PBEsol+D3(BJ)+SOC gives ordered MgSe0.5Te0.5 (R-3m) (-0.8% biaxial strain parallel to (0001)) (remark: doubtful: the gap is so narrow that the bands may be crossed or inverted) a calculated band gap of 0.11 eV.
r²SCAN gives Al2InGa2As5 (Cm) (+2.4% biaxial strain parallel to (010)) a lowest optical phonon at the zone centre (negative if imaginary) of 57.75 cm⁻¹.
HSE gives BeHgMg2Te4 (R3m) a calculated band gap of 1.67 eV.
SevenNet-0 (machine-learned potential) predicts that MgLaNi2Bi2 (P-3m1) (remark: doubtful: it relaxed to a cell whose proportions differ from the given one's by over 8%) has a lowest optical phonon at the zone centre (negative if imaginary) of 58.84 cm⁻¹.
PBEsol+DMFT gives Fe4Sn3 (I4/mmm) a largest lasting moment of a d shell in the paramagnet of 2.158 μB and a largest instantaneous moment of a d shell of 2.496 μB.
optB88-vdW gives W3Zn2CdAl6 (Fmmm) a density of states within about 0.4 eV of the Fermi level of 0.137 states/eV per atom and an energy of mixing from WZnAl2 and WCdAl2 in the I4/mmm structure of 11.91 meV/atom.
LDA gives ZrGeSb (P4/nmm) a density of states within about 0.2 eV of the Fermi level of 0.346 states/eV per atom.
MACE-MPA-0 (machine-learned potential) gives ScZnAlO4 (R3m) a shear modulus (Hill average) of 67.23 GPa, a Young's modulus (Hill average) of 178.4 GPa, an elastic constant C11 of 270.1 GPa, an elastic constant C12 of 125.0 GPa, an elastic constant C13 of 118.9 GPa and an elastic constant C33 of 276.3 GPa.
As measured, unstrained GaSe (P63/mmc) has a band gap of 2.0 eV. DD-RSH-CAM predicts that beta-GaSe (P63/mmc) (+2% biaxial strain in the (10-10) plane, other dimensions held) has a calculated band gap of 2.27 eV.
r²SCAN gives GaAl3Sb4 (R3m) (remark: without LO-TO splitting) a highest zone-center phonon of 329 cm⁻¹.
HSE12s predicts that SrMgSe2 (R3m) (keeping the CaMgSe2 lattice) has a calculated band gap of 2.96 eV.
HSEsol predicts that Ag2CuIn (F-43m) has a density of states within about 0.2 eV of the Fermi level of 0.224 states/eV per atom and a mean Fermi velocity of 15.63 10⁵ m/s.
PET-OMAD-S (machine-learned potential) gives Nb2PtAl3 (Cmmm) (-1% biaxial strain in the (001) plane) (remark: without LO-TO splitting) a highest zone-center phonon of 349 cm⁻¹.
GGA-PBEsol gives IrWO5 (Amm2) a lowest optical phonon at the zone centre (negative if imaginary) of 74.40 cm⁻¹.
Measurements on TaPt (phase not stated) find a band gap of 0 eV (a metal, no gap). LDA predicts that TaPt (R-3m) has a calculated band gap of 0.00 eV.
HSE predicts that GeC7 (P-43m) has a calculated band gap of 3.48 eV.